[r2SCAN+U] CuHF3 [P21/c]: magnetic moment per atom = 0.00 μB/atom
[DFT-r2SCAN] Sn2Sc5As [I4/mcm]: magnetic moment per atom = 0.30 μB/atom
[DFT-r2SCAN] WMn4Ir [F-43m]: magnetic moment per atom = 0.00 μB/atom
[DFT-r2SCAN] NiCrSi [P-62m]: magnetic moment per atom = 0.00 μB/atom
[r2SCAN+rVV10] MnC12N4H8Se2Cl2 [P-1]: magnetic moment per atom = 0.00 μB/atom
[r2SCAN+U] Pu3CuCs2O12 [P-1]: magnetic moment per atom = 0.28 μB/atom
[DFT-r2SCAN] V2PuK3O8 [P-3m1]: magnetic moment per atom = 0.36 μB/atom
[DFT-r2SCAN] Na2CaEuF8 [I-4m2]: magnetic moment per atom = 0.42 μB/atom
[DFT-r2SCAN] Ca7Y [Fm-3m]: magnetic moment per atom = 0.00 μB/atom
[DFT-r2SCAN] In3FeLa3Ge2 [P-62m]: magnetic moment per atom = 0.00 μB/atom
[DFT-r2SCAN] IrNi8Sc3 [R3m]: magnetic moment per atom = 0.22 μB/atom
[DFT-r2SCAN] Mg4Sc5La [P4/mmm]: magnetic moment per atom = 0.00 μB/atom
[DFT-r2SCAN] Cu2SrBaO4 [P4/mmm]: magnetic moment per atom = 0.00 μB/atom
[DFT-r2SCAN] Pd3Rh3Zr2 [Pmmm]: magnetic moment per atom = 0.13 μB/atom
[DFT-r2SCAN] V4AcGd3O16 [C222]: magnetic moment per atom = 0.29 μB/atom
[r2SCAN+U] Ni2ZnK3F9 [P4/mmm]: magnetic moment per atom = 0.00 μB/atom
[DFT-r2SCAN] NaCrSnS4 [Pm]: magnetic moment per atom = 0.00 μB/atom
[r2SCAN+U+rVV10] VSe2F5 [P-1]: magnetic moment per atom = 0.00 μB/atom
[r2SCAN+U] Li4MnHfO6 [C2]: magnetic moment per atom = 0.25 μB/atom
[r2SCAN+U] cubic perovskite FeSrO3 [Pm-3m]: magnetic moment per atom = 0.80 μB/atom; vs lab value: saturation moment per atom = 0.7 μB (in a saturating field, 4 K, pulsed-field magnetization along [111])
[DFT-r2SCAN] FeMo6Se8 [P1]: magnetic moment per atom = 0.00 μB/atom
[DFT-r2SCAN] VTiZr2 [Fm-3m]: magnetic moment per atom = 0.08 μB/atom
[DFT-r2SCAN] IrCo2MgC [P4/mmm]: magnetic moment per atom = 0.00 μB/atom
[r2SCAN+U] Ac3FeO6 [Cmc21]: magnetic moment per atom = 0.50 μB/atom
[DFT-r2SCAN] Pd9TiZr2 [P4/mmm]: magnetic moment per atom = 0.03 μB/atom
[DFT-r2SCAN] melilite-type Be2Gd2GeO7: magnetic moment per atom = 0.00 μB/atom
[r2SCAN+rVV10] TaEu3As3O [Pnma]: magnetic moment per atom = 2.62 μB/atom
[DFT-r2SCAN] MnFe6Co [R-3m]: magnetic moment per atom = 2.68 μB/atom
[DFT-r2SCAN] PaMn2Tl3S6 [C2/m]: magnetic moment per atom = 0.00 μB/atom
[DFT-r2SCAN] GaZn2Rh4Fe [P4/mmm]: magnetic moment per atom = 0.57 μB/atom
[r2SCAN+U] Mn3CsO6 [C2/m]: magnetic moment per atom = 0.00 μB/atom
[DFT-r2SCAN] Al3AuV4 [Immm]: magnetic moment per atom = 0.00 μB/atom